DFT results

With r2SCAN+rVV10, we obtain for CuSe in P-6m2 a volume of 19.6 A^3/atom. In the lab, CuSe (P63/mmc) shows a volume of 19.31 Å³/atom (diffraction).

Calculations on tetragonal AlGaSe4Zn in I-4 with r2SCAN+rVV10 yield a volume of 23.8 A^3/atom.

With r2SCAN+rVV10, we obtain for orthorhombic Bi2Yb in Cmcm a volume of 29.2 A^3/atom.

Calculations on monoclinic P2RbS6Sb in P21 with r2SCAN+rVV10 yield a volume of 24.9 A^3/atom.

Calculations on Ti4Ag7Zn2Ga3 in P4/mmm with r2SCAN+rVV10 yield a volume of 15.9 A^3/atom.

Calculations on monoclinic Cs3O4Rb in C2 with r2SCAN+rVV10 yield a volume of 24.5 A^3/atom.

Calculations on monoclinic Li3O2PS2 in P21/c with r2SCAN+rVV10 yield a volume of 13.7 A^3/atom.

Calculations on rhombohedral Bi2BrTe in R-3m with rev-vdW-DF2 yield a volume of 35.3 A^3/atom.

Calculations on PbSb2O6-type CaSb2O6 in P-31m with r2SCAN yield a volume of 13.4 A^3/atom. When CaSb2O6 (P-31m) is measured, the volume is 13.27 Å³/atom (294 K, diffraction).

Calculations on rhombohedral IrO3 in R-3c with r2SCAN yield a volume of 10.6 A^3/atom.

Calculations on trigonal BiGa2Te2 in P-3m1 with r2SCAN+D4 yield a volume of 32.5 A^3/atom.

Calculations on rhombohedral BiSb2Sc in R-3m with r2SCAN+rVV10 yield a volume of 28.6 A^3/atom.

With r2SCAN, we obtain for tetragonal BaGeMgS4 in I-4 a volume of 26.6 A^3/atom.

Calculations on tetragonal SiTeZr in P4/nmm with r2SCAN+rVV10 yield a volume of 22.4 A^3/atom. In the lab, it shows a volume of 21.58 Å³/atom (diffraction).

Calculations on PdS in P42/mmc with r2SCAN+rVV10 yield a volume of 18.6 A^3/atom. In experiments on PdS (P42/m), the volume is 17.07 Å³/atom (diffraction).

With r2SCAN, we obtain for Nb2BeGe in P21/m a volume of 14.9 A^3/atom.

With HSE06, we obtain for RbGeCl3 in P21/m a volume of 33.3 A^3/atom. When RbGeCl3 (P21/m) is measured, the volume is 30.86 Å³/atom (diffraction).

Calculations on RbK2P in Fm-3m with r2SCAN+rVV10 yield a volume of 31.0 A^3/atom.

With r2SCAN, we obtain for tetragonal Mg3SiSr in P4/nmm a volume of 24.7 A^3/atom.

Calculations on monoclinic NaO2Ru in C2/m with r2SCAN yield a volume of 10.8 A^3/atom. Experiment gives NaO2Ru (R-3m) a volume of 10.84 Å³/atom (diffraction).

With r2SCAN+rVV10, we obtain for orthorhombic Al2Ba2GeSi in Imm2 a volume of 27.5 A^3/atom.

Calculations on TaWSe in P4/nmm with r2SCAN yield a volume of 18.9 A^3/atom.

Calculations on KAcSiTe4 in P21 with r2SCAN+rVV10 yield a volume of 36.8 A^3/atom.

Calculations on RbSnBi in P63mc with r2SCAN+rVV10 yield a volume of 40.1 A^3/atom.

Calculations on tetragonal Nb4NiSiSn2 in I4/mcm with r2SCAN yield a volume of 17.1 A^3/atom.

Calculations on cubic Cl6NaScTl2 in Fm-3m with r2SCAN yield a volume of 27.2 A^3/atom.

Calculations on Sr2SnSe4 in Fd-3m with r2SCAN+rVV10 yield a volume of 31.7 A^3/atom.

Calculations on rhombohedral AlBiCa2O6 in R-3 with HSE06 yield a volume of 11.7 A^3/atom.

With r2SCAN+rVV10, we obtain for tetragonal ClPdSe in P42/mmc a volume of 22.3 A^3/atom.

Calculations on tetragonal As2PdRb2Ti in P-4m2 with r2SCAN+rVV10 yield a volume of 25.6 A^3/atom.

With r2SCAN, we obtain for TiRhP in Pnma a volume of 13.7 A^3/atom.

With r2SCAN, we obtain for monoclinic Ac2BeO4 in P21/c a volume of 13.7 A^3/atom.